Computed values

r2SCAN+rVV10 predicts that TaCoIr₂ (space group I-4m2) has an average DOS within approximately ±0.2 eV of the Fermi level of 0.822 states/eV per atom and a ⟨vF⟩ of 2.737 10⁵ m/s. r2SCAN+SOC predicts that Cr₂Se₃ (chromium(III) selenide) (space group R-3c) has an average DOS within approximately ±0.2 eV of the Fermi level of 0.067 states/eV per atom, a maximum atom-resolved spin moment of 3.181 μB and a largest orbital moment magnitude on any atom of 0.004 μB. Measurements on Cr2Se3 (R-3) find an ordered moment of 2.6 μB (for Cr, 6.5 K, quoted from the magnetic structure study of Adachi et al.). PBEsol predicts that FeCo (space group Amm2) (remark: doubtful) has an average DOS within approximately ±0.2 eV of the Fermi level of 1.459 states/eV per atom and a spin polarization near the Fermi level of -0.59 %. rMS-RPBEl predicts that Ta₂WRh (space group Fm-3m) has an average DOS within approximately ±0.2 eV of the Fermi level of 0.892 states/eV per atom and a ⟨vF⟩ of 3.731 10⁵ m/s. PBEsol predicts that ZnSiAs2 (space group R3m) (+1% biaxial strain in the (11-20) plane) has an average DOS within approximately ±0.2 eV of the Fermi level of 0.152 states/eV per atom, a ⟨vF⟩ of 4.355 10⁵ m/s, an energy difference ΔE with respect to the unstrained lattice of 1.590 meV per atom and an average in-plane normal stress (+ tensile, − compressive) of 1.127 GPa. PBEsol gives Mg₃CuGa₃Ge₂ (space group P-62m) an average DOS within approximately ±0.2 eV of the Fermi level of 0.299 states/eV per atom. HSE06 predicts that CaLaSi₂ (space group Cmcm) (on the lattice of BaLaSi2) has an average DOS within approximately ±0.2 eV of the Fermi level of 0.467 states/eV per atom. optB88-vdW gives Cu₂Sb (dicopper antimonide) (space group P4/nmm) an average DOS within approximately ±0.2 eV of the Fermi level of 0.317 states/eV per atom. MS1 predicts that ZrNbSi₂As₂ (space group P4mm) has an average DOS within approximately ±0.2 eV of the Fermi level of 0.254 states/eV per atom. HSE06 predicts that YZrAs2 (space group R-3m) has an average DOS within approximately ±0.2 eV of the Fermi level of 0.364 states/eV per atom and a ⟨vF⟩ of 6.769 10⁵ m/s. LDA gives TiRhAu (space group C2/c) an average DOS within approximately ±0.2 eV of the Fermi level of 0.475 states/eV per atom. LDA predicts that HfPtCuZn (space group F-43m) (on the lattice of TaPtCuZn) has an average DOS within approximately ±0.2 eV of the Fermi level of 0.543 states/eV per atom and a ⟨vF⟩ of 4.821 10⁵ m/s.